* tetragonal NaScGeO$_4$ (I$\bar{4}$): GW (G0W0@HSE06) calculated smallest direct gap 6.979 eV
* CsRbLi2Se2 (P4mm): DD-RSH-CAM calculated smallest direct gap 4.036 eV
* orthorhombic ordered PbSbO$_2$Br$_{0.5}$Cl$_{0.5}$ (Amm2): HSE06 calculated smallest direct gap 2.837 eV
* tetragonal ordered In$_{0.6}$Al$_{0.4}$P (I$\bar{4}$m2), (001) biaxial strain, ε = -2%: rev-vdW-DF2 calculated smallest direct gap 1.223 eV; vs experiment: In0.6Al0.4P (alloy, P63mc): band gap 2.23 eV (nanostructure, 300 K, photoluminescence)
* Bi4SSeTe4 (Pm): HSE06+D3(BJ) calculated smallest direct gap 1.176 eV
* tetragonal ordered Sn$_{0.25}$Si$_{0.75}$ (P$\bar{4}$m2), +1.5% strain applied along the [100] axis: evGW0@r²SCAN calculated smallest direct gap 0.871 eV
* orthorhombic iron diselenide, +3% biaxial strain parallel to (010), zero out-of-plane strain: r2SCAN calculated smallest direct gap 1.201 eV
* CsRbCa2As2 (P4mm): mBJ+SOC calculated smallest direct gap 2.497 eV
* KNbO3 (Amm2), +1.6% biaxial strain in the (010) plane, other dimensions held: HSE06 calculated smallest direct gap 4.365 eV
* orthorhombic ordered HgPbS$_{0.5}$Se$_{0.5}$Te (Cmm2): sX-LDA calculated smallest direct gap 1.253 eV
* Y2In2GaN5 (R-3m): r²SCANh calculated smallest direct gap 2.475 eV
* NaLaRuH6 (F-43m), +4.5% shear strain between [001] and [110]: HISS calculated smallest direct gap 4.517 eV
* rhombohedral Li$_2$CdGeBr$_6$ (R3): LDA calculated smallest direct gap 2.572 eV
* rhombohedral ZnTe (zinc telluride) (R$\bar{3}$m): HSE12 calculated smallest direct gap 1.992 eV; vs experiment: ZnTe (cubic, F-43m): band gap 2.26 eV (300 K)
* alpha-zinc pyrovanadate (C2/c), (001) biaxial strain, ε = +1%: r²SCAN0 calculated smallest direct gap 5.223 eV
* triclinic ordered Mg$_{0.5}$Cd$_{0.5}$SnPAs (P1), -1.5% strain applied along the [100] axis: LAK calculated smallest direct gap 1.324 eV
* orthorhombic SiHF$_3$ (trifluorosilane) (Cmc2$_1$), pressure: 6 GPa: HSE06+D3 calculated smallest direct gap 10.20 eV
* tetragonal LaPO$_4$ (lanthanum orthophosphate) (I4$_1$/a), using the LaAsO$_4$ cell parameters: HSE06 calculated smallest direct gap 6.486 eV; vs experiment: unstrained LaPO4 (P21/c): band gap 8.7 eV
* rhombohedral LaAgSeTe (R$\bar{3}$m): r²SCANh calculated smallest direct gap 2.410 eV
* fluorite-type strontium dichloride (Fm$\bar{3}$m): r²SCAN+D3(BJ) calculated smallest direct gap 5.984 eV; vs experiment: band gap 7.5 eV (Cl K and L2)
* monoclinic PbZnSeTe (Cc), using the CdZnSeTe cell parameters: TPSSh calculated smallest direct gap 1.412 eV
* tetragonal Cs$_2$CaI$_4$ (I4/mmm), (001) biaxial strain, ε = -0.8%: MS2 calculated smallest direct gap 4.354 eV
* Rb2SeBr4I2 (C2/m): GW (G0W0@HSE06) calculated smallest direct gap 3.198 eV
* KMgPCl6 (P312): B3PW91 calculated smallest direct gap 4.523 eV